First-principles data

According to DFT-r2SCAN, ScPd2InGa2 [P-3m1] has a volume per atom of 17.3 Å^3/atom.
In the lab, MgI2 (P-3m1) shows a volume of 34.18 Å³/atom (150 K, diffraction). At the r2SCAN+D3(BJ) level, MgI2 [R-3m] shows a volume per atom of 34.5 Å^3/atom.